DFT results

Q: What does r²SCAN give for Ba2Si5Sn3Sr2 in #8?
A: The formation energy from the elements is -0.43 eV atom⁻¹.

Task: estimate the GGA-PBEsol result for KRuO4 in I41/a (+1.5% biaxial strain in the (110) plane).
Answer: unit-cell edge length c 12.77 Å, crystal density 3.341 g/cm³, mean distance to the closest neighbouring atom 1.906 Å, shortest bond length from Ru to its first coordination sphere 1.730 Å, d_max from Ru to its first coordination shell 1.730 Å and out-of-plane strain ε⊥ for the (110) orientation -1.113 %
Experiment gives unstrained KRuO4 (I41/a) a density of 3.32 g/cm³. Experiment gives unstrained KRuO4 (scheelite type, I41/a) a = 5.609, c = 12.991 Å (X-ray diffraction).

Task: estimate the DFT-LDA result for Cu2ZnGeTe4 in I-42m (+0.8% biaxial strain in the (001) plane).
Answer: volume 25.8 Å³/atom

Task: estimate the GGA-PBE result for AgHgO in #216.
Answer: lowest optical-branch frequency at the BZ center (negative for an imaginary mode) 94.21 1/cm

Task: estimate the PBE0 result for wurtzite CdTe in P63mc (started as Cmc21).
Answer: calculated energy band gap 2.15 eV
In experiments on CdTe (P63mc), the band gap is 1.47 eV (film, UV-Vis absorption).

Task: estimate the MACE-MPA-0 (machine-learned potential) result for YAuO2 in P63/mmc.
Answer: volume 17.1 Å³/atom

Task: estimate the GGA-PBE result for ordered Hf0.5Zr0.5O2 in #115 ((001) biaxial strain, ε = -1.5%).
Answer: out-of-plane strain ε⊥ for the (001) orientation 0.695 %

Task: estimate the MACE-MPA-0 (machine-learned potential) result for rock-salt AgCl in Fm-3m (-2% biaxial strain in the (111) plane).
Answer: E(ε) − E(0) 1.661 meV/atom and mean biaxial stress (tension positive) -0.592 GPa

Q: What does MACE-MPA-0 (machine-learned potential) give for Li16N8OTa2 in #148 ((0001) biaxial strain, ε = -1.5%)?
A: The E(ε) − E(0) is 2.273 meV/atom and the mean biaxial stress (tension positive) is -2.484 GPa.

Q: What does GFN1-xTB (tight binding) give for BP in #166?
A: The volume is 12.1 Å³/atom.
Experiment gives BP (F-43m) a volume of 11.68 Å³/atom (diffraction).

Q: What does GGA-PBEsol give for TaAs in I41md (-3% biaxial strain in the (110) plane)?
A: The E(ε) − E(0) is 46.30 meV/atom and the mean biaxial stress (tension positive) is -15.49 GPa.

Q: What does r²SCAN give for CuGeIn2O6 in #187 ((11-20) biaxial strain, ε = +3%) (remark: doubtful)?
A: The DOS near EF (about ±0.2 eV) is 0.097 states/eV per atom and the degree of spin polarisation around EF is -27.27 %.

Task: estimate the Stillinger-Weber (force field) result for SeZn in #160 ((0001) biaxial strain, ε = +1%).
Answer: E(ε) − E(0) 1.611 meV/atom and mean biaxial stress (tension positive) 1.163 GPa

Q: What does GGA-PBEsol give for ordered Sn0.75Si0.25C in #215?
A: The cell length a is 4.858 Å, the crystal density is 6.262 g/cm³, the mean distance to the closest neighbouring atom is 2.018 Å, the shortest bond length from Si to its first coordination sphere is 1.928 Å and the d_max from Si to its first coordination shell is 1.928 Å.

Task: estimate the PET-OMAD-S (machine-learned potential) result for O5TiW in #107 (at a pressure of 12 GPa).
Answer: volume 15.7 Å³/atom

Q: What does GGA-PBEsol give for H2Li2O5Se in #4 (-0.8% axial strain in the [001] direction)?
A: The d_max from H to its first coordination shell is 0.995 Å and the average transverse strain is 0.222 %.